DFT results

| compound | space group | system | method | remark | result | measured |
|---|---|---|---|---|---|---|
| L12 TiIr3 | - | chromium on the titanium site (CrTi), 1 in every 8 substituted | r2SCAN meta-GGA | - | a-axis lattice constant 3.843 Å; average distance from the dopant site to its 12 nearest neighbors 2.678 Å; change in average atomic volume -0.628 % | - |
| tetragonal Ag-Al compound Ag5Al4 | I4/mmm, tetragonal | - | HISS | - | calculated E_gap 0.00 eV | - |
| BaRhPt2Ga4 | R-3m | neutral Pt vacancy, 32-atom cell, from the pure elements | HSE06 hybrid DFT | doubtful: it includes the strain energy of another functional's geometry | ΔEf 2.13 eV | - |
| Mg4Pd3In | P4/mmm | - | r2SCAN meta-GGA | - | mean density of states in a window of roughly ±0.4 eV centred on EF 0.328 states/eV per atom | - |
| tetragonal titanium palladium germanide (Ti2Pd9Ge) | P4/mmm, tetragonal | gold on the palladium site (AuPd) (site 3 of 4), 1 in every 36 substituted | PET-MAD-S 1.6 (machine-learned potential) | - | energy of substitution 0.44 eV | - |
| tetragonal ordered Hf0.5Zr0.5CuSn2 | P4mm, tetragonal | - | r2SCAN meta-GGA | - | mean density of states in a window of roughly ±0.4 eV centred on EF 0.396 states/eV per atom | - |
| Fe6Ga2Al | C2/m | (100) surface, 3.9 Å film | r2SCAN meta-GGA | doubtful: the cells may differ in a second way, such as a distortion that only some of them made, so their differences needn't come from the stated change | surface energy per unit area 1.93 J m⁻² | - |
| tetragonal bismuth orthoniobate | I4_1/a, tetragonal | - | MACE-MPA-0 (machine-learned potential) | - | V/N 13.8 Å³/atom | BiNbO4 (P-1): volume = 13.55 Å³/atom (diffraction) |
| orthorhombic titanium ruthenium silicide (TiRuSi) | Pnma, orthorhombic | (100) facet, 6.0 Å thick film | r2SCAN meta-GGA | - | average nearest-neighbor distance ⟨dNN⟩ 2.412 Å; distance between the top and bottom atomic planes of the slab 5.264 Å; minimum nearest-neighbour distance 2.337 Å | - |
| tetragonal B1 C1 Co1 Zr1 | P4/nmm, tetragonal | (100) facet, 8.4 Å thick film | r2SCAN meta-GGA | - | average nearest-neighbor distance ⟨dNN⟩ 1.823 Å; distance between the top and bottom atomic planes of the slab 6.845 Å; minimum nearest-neighbour distance 1.491 Å | - |
| orthorhombic Cl2 I2 Nb1 | Immm, orthorhombic | - | r2SCAN+D3(BJ) | - | a-axis lattice constant 7.572 Å; length of lattice vector b 8.202 Å; lattice parameter c 9.774 Å | - |
| rhombohedral strontium ruthenium iridium oxide (Sr8RuIrO12) | R-3, rhombohedral | - | optB88-vdW | doubtful: it includes the strain energy of another functional's geometry | formation energy -2.76 eV atom⁻¹ | - |
| trigonal Hg3 S2 Se1 | P3m1, trigonal | - | PET-OMat-S+D3(BJ) (machine-learned potential) | - | isotropic shear modulus μ (Hill approximation) 15.29 GPa; Young's modulus (Voigt–Reuss–Hill average) 41.78 GPa; elastic modulus C11 77.96 GPa; elastic modulus C12 40.18 GPa; elastic modulus C13 36.30 GPa; elastic modulus C33 85.26 GPa | - |
| SbAsTe3 | C2/m | sheet, 2 layers | r2SCAN+D4 | - | EA 4.29 eV | - |
| orthorhombic nickel silicide (Ni5Si) | Pmmn, orthorhombic | neutral boron interstitial (B_i), 24-atom supercell, Ni-rich conditions | DFT (PBEsol) | - | ΔEf 0.42 eV | - |
| orthorhombic lead cadmium sulfide (Pb2CdS3) | Cmcm, orthorhombic | (001) facet, 8.7 Å thick film | HSE12 | - | VBM depth below vacuum 5.06 eV | - |
| Ga4AlN2As3 | R3m | neutral N vacancy (next to 4 Ga), 30-atom cell, from the pure elements | r2SCAN+D3(BJ) | doubtful: a reported test of magnetic order or of stability may not show what is said of it | ΔEf 1.19 eV | - |
| tetragonal barium cobalt zinc nitride (Ba2CoZnN) | P4/mmm, tetragonal | magnesium on the cobalt site (MgCo), 1 in every 6 substituted | HSE06 hybrid DFT | - | energy of substitution -0.14 eV | - |
| tetragonal Zr-Ta-Rh compound Zr2Ta2Rh | I4/mmm, tetragonal | (110) facet, 9.4 Å thick film | BEEF-vdW | - | E_vac − EF 4.33 eV | - |
| tetragonal Ir-Ni compound Ir3Ni | P4/mmm, tetragonal | (110) facet, 7.6 Å thick film | vdW-DF-cx | doubtful: it includes the strain energy of another functional's geometry | surface energy per unit area 3.60 J m⁻² | - |
| CoPt3Cu2 | Pmm2 | - | DFT (PBEsol) | - | longitudinal wave velocity of the polycrystalline aggregate 4.476 km s⁻¹; transverse acoustic velocity vT in polycrystalline form 2.111 km s⁻¹; Debye characteristic temperature from elastic data 298.6 K | - |
| monoclinic Bi1 Cl1 O2 Sr1 | P2_1/m, monoclinic | (010) facet, 8.4 Å thick film | HSEsol | doubtful: it includes the strain energy of another functional's geometry | surface energy per unit area 0.51 J m⁻² | - |
| trigonal yttrium scandium nitride (YSc2N3) | P-3m1, trigonal | - | r2SCAN meta-GGA | - | mean density of states in a window of roughly ±0.4 eV centred on EF 0.016 states/eV per atom | - |
| PdCoO2 delafossite | - | (11-20) facet, 4.2 Å thick film | DFT-LDA | - | net spin moment 0.29 μB/atom | - |